Simulation summary

monoclinic Zn3Ta2O8 (zinc tantalum oxide) (#15) / r2SCAN / volume 12.2 Å³/atom; vs experiment: volume 12.26 Å³/atom (diffraction)
Sr2CuGeSi2 (Fmmm) / PBEsol / energy of formation -0.54 eV/atom
tetragonal MnGaSi (manganese gallium silicide) (#139) / r2SCAN / net moment 0.00 μB/atom
CuCdAlTe3 (C2221) / HSE06 / calculated band gap 1.91 eV
tetragonal MgIn2SnAs4 (magnesium indium tin arsenide) (#121), Ti_Mg center / r2SCAN+rVV10, against HSE06's band edges / defect's donor level, below the conduction-band bottom 0.04 eV / defect's deepest level, from the nearer band edge 0.18 eV
monoclinic ZnAg2P2S6 (#15) / HSE06+D3 / energy of formation -0.39 eV/atom
hexagonal SmCuCd intermetallic (#189), (11-21) surface plane / r2SCAN / surface energy 1.07 J/m2
B20 AlPt (#198), (100) surface plane / LDA / surface energy 1.74 J/m2
Gd7BiNb8O32 (C2) / HSE06 / calculated band gap 4.70 eV
FeCo4Al (C2/m), (101) surface / r2SCAN / surface energy 2.38 J/m2
trigonal ScHf2N3 (scandium hafnium nitride) (#164), F_i center / r2SCAN / binding energy of one added F atom 0.74 eV / volume that one added F atom takes up 11.7 Å³ / change of the cell's net moment with one F atom added 0.00 μB
triclinic Ni7PdSi8 (nickel palladium silicide) (#2), (-111) surface plane / r2SCAN / adsorption energy of whole H2O in r2SCAN -0.56 eV
tetragonal HgBeSe2 (mercury beryllium selenide) (#115), (112) surface plane / r2SCAN+rVV10 / surface energy 0.39 J/m2
tetragonal MgZr2Cu intermetallic (#99), (001) surface plane / the study of adsorption in HSE06+D4 (starting from r2SCAN's structures) / adsorption energy of H by HSE06+D4 -0.55 eV / adsorption energy of S by HSE06+D4 -2.97 eV / adsorption energy of H less that of S by HSE06+D4 2.42 eV
monoclinic TiBr4 (titanium bromide) (#14) / DD-RSH-CAM with spin-orbit coupling / calculated excess of the least direct gap over the band gap by DD-RSH-CAM 0.03 eV
tetragonal Mo2ThGe2C (#123) / r2SCAN+rVV10 / shear modulus 101 GPa / Young's modulus 258 GPa